Calculated properties

* rhombohedral LiTaF$_{6}$ (R-3), lithium vacancy (VLi): r²SCAN with HSE06 band edges (+/0) charge transition level above the VBM 1.29 eV, (+/0) charge transition level below the CBM 7.32 eV, (0/-) charge transition level above the VBM 1.53 eV, (0/-) charge transition level below the CBM 7.08 eV
* orthorhombic Bi$_{2}$Fe$_{4}$O$_{9}$ (Pbam): r²SCAN+U cell volume per atom 13.7 Å^3/atom; vs observed: volume 13.34 Å³/atom (diffraction)
* ZrSiO4 (I41/amd), F on O's site next to a vacancy of Si: r2SCAN (remark: F_O–v_Si can rearrange into a lower defect; v_Si can rearrange into a lower defect) association energy (isolated defects minus complex) for F$_\text{O}$[+] + V$_\text{Si}$[4-] ⇌ (F$_\text{O}$–V$_\text{Si}$)[3-] 3.28 eV
* (111)-oriented orthorhombic Mg$_{2}$(BO$_{3}$)F surface (Pnma), terminated by half a layer of Mg$_{2}$B$_{2}$O$_{6}$, with F beneath: r2SCAN change in distance of the outermost B atoms from the slab midplane on relaxation -0.06 Å, change in distance of the outermost Mg atoms from the slab midplane on relaxation -0.56 Å